Calculated properties

PBEsol run on wurtzite MgTe(11-20), slab thickness = 6.8 Å finished: conduction band minimum below the vacuum level = 3.13 eV
HSE06@PBE run on orthorhombic LiGaS2(100) (space group Pna21, orthorhombic), slab thickness = 9.8 Å finished: conduction band minimum below the vacuum level = 3.21 eV
LDA run on BiInSe3, ultrathin sheet, in-plane strain ε_xx = ε_yy = -0.8% (remark: doubtful) finished: conduction band minimum below the vacuum level = 5.20 eV
LDA run on alpha-GeSe, ultrathin sheet, 2 layers thick finished: conduction band minimum below the vacuum level = 3.78 eV [experimental value: GeSe (Pnma): electron affinity 4.27 eV (ionisation energy less the band gap)]
PBEsol run on trigonal Ga3AsSb2(11-20) (space group P3m1, trigonal), slab thickness = 4.2 Å finished: conduction band minimum below the vacuum level = 3.88 eV
PBE run on Pb5S4Se (space group R-3m), (11-20) surface, 8.4 Å film finished: conduction band minimum below the vacuum level = 3.32 eV
PBEsol run on Mg2ZnO3 (space group Immm), (001) surface, 9.0 Å film finished: conduction band minimum below the vacuum level = 3.02 eV
LDA run on B3 ZnO(110), slab thickness = 6.5 Å finished: conduction band minimum below the vacuum level = 5.09 eV [experimental value: ZnO (wurtzite, P63mc): electron affinity 4.35 eV]
PBE+D3(BJ) run on rhombohedral BiSbSeTe2 (space group R3m, rhombohedral), ultrathin sheet, number of layers: 1 (remark: doubtful) finished: conduction band minimum below the vacuum level = 4.31 eV
PBEsol run on InSb(110), slab thickness = 11.6 Å finished: conduction band minimum below the vacuum level = 3.97 eV [experimental value: electron affinity 4.59 eV (single crystal, (110) face, photoelectric threshold minus gap)]
PW91 run on SnGeO4, ultrathin sheet finished: conduction band minimum below the vacuum level = 5.53 eV
SCAN run on monoclinic Ag4SeTe(010) (space group Pc, monoclinic), slab thickness = 4.3 Å finished: conduction band minimum below the vacuum level = 3.70 eV
rSCAN run on AlN, (001)-oriented film, ~8 Å thick, outermost Al replaced by In finished: conduction band minimum below the vacuum level = 1.59 eV
WC run on rhombohedral SnBiSbTe4 (space group R3m, rhombohedral), ultrathin sheet, number of layers: 1 (remark: doubtful) finished: conduction band minimum below the vacuum level = 4.30 eV
PBE run on monoclinic FeNiSi2(001) (space group P21, monoclinic), slab thickness = 4.5 Å (remark: doubtful) finished: conduction band minimum below the vacuum level = 4.81 eV
vdW-DF-cx run on tetragonal LaOI (space group P4/nmm, tetragonal), ultrathin sheet, number of layers: 1 finished: conduction band minimum below the vacuum level = 3.19 eV
r²SCAN run on half-Heusler ScPdSb(110), slab thickness = 4.4 Å finished: conduction band minimum below the vacuum level = 3.44 eV
PBE0@PBE run on rhombohedral CaCN2(11-20) (space group R-3m, rhombohedral), slab thickness = 5.6 Å finished: conduction band minimum below the vacuum level = 1.03 eV
PBEsol run on α-Sn(001), 8.2 Å layer with hydrogen surface passivation finished: conduction band minimum below the vacuum level = 4.04 eV
optB86b-vdW run on trigonal Ge3Si(11-20) (space group P3m1, trigonal), 12.0 Å layer with hydrogen surface passivation finished: conduction band minimum below the vacuum level = 3.72 eV
PBEsol+D3(BJ) run on trigonal MgCdSTe(11-20) (space group P3m1, trigonal), slab thickness = 4.3 Å finished: conduction band minimum below the vacuum level = 3.35 eV
PBE run on rhombohedral CdZn4S5(11-20) (space group R3m, rhombohedral), slab thickness = 3.8 Å finished: conduction band minimum below the vacuum level = 3.11 eV
rev-vdW-DF2 run on SnSSe, ultrathin sheet (remark: doubtful) finished: conduction band minimum below the vacuum level = 5.45 eV
PBEsol run on NiIBr, ultrathin sheet (remark: doubtful) finished: conduction band minimum below the vacuum level = 4.73 eV
SCAN run on AgCl, (001)-oriented film, roughly 11 angstroms thick finished: conduction band minimum below the vacuum level = 4.27 eV
PBE run on chalcopyrite CuAlS2(110), slab thickness = 3.8 Å finished: conduction band minimum below the vacuum level = 3.32 eV
HSE06@PBE run on monoclinic Sn2STe(010) (space group Cm, monoclinic), slab thickness = 8.5 Å finished: conduction band minimum below the vacuum level = 3.61 eV
HSE06@PBE run on monoclinic Mg4ZnO5(100) (space group C2/m, monoclinic), slab thickness = 17.2 Å finished: conduction band minimum below the vacuum level = 3.88 eV
PBE0@PBE run on monoclinic Al2Ge2O7(001) (space group C2/c, monoclinic), slab thickness = 4.6 Å finished: conduction band minimum below the vacuum level = 2.51 eV
HSE06 run on ScSb3SeTe5, ultrathin sheet (remark: doubtful) finished: conduction band minimum below the vacuum level = 3.97 eV
AM05 run on monoclinic ZnSiO3(100) (space group C2/m, monoclinic), slab thickness = 11.8 Å finished: conduction band minimum below the vacuum level = 4.93 eV
r²SCAN run on hexagonal K2CdZnBi2(11-20) (space group P-6m2, hexagonal), slab thickness = 9.6 Å finished: conduction band minimum below the vacuum level = 3.07 eV